Calculated properties

Experimentally, CH4N2S (P21/c) at ambient pressure has a volume of 11.88 Å³/atom (diffraction). r²SCAN+D3(BJ) predicts that CH₄N₂S in P2₁/c, #14 (external pressure of 2 GPa) has a volume of 10.4 Å³ per atom. r²SCAN gives YMnRuGe₂ in I4̄m2, #119 a formation energy of -0.70 eV per atom. r²SCAN gives IrCo₅Ni in Cmmm, #65 a density of states within about 0.4 eV of the Fermi level of 0.914 states/eV per atom, a spin polarisation near the Fermi level of -49.02 % and a largest spin moment on one atom of 2.014 μB. N12 predicts that ScTaPt4Ga2 in P-6m2 (on the lattice of ScTaNi4Ga2) has a density of states within about 0.2 eV of the Fermi level of 0.386 states/eV per atom.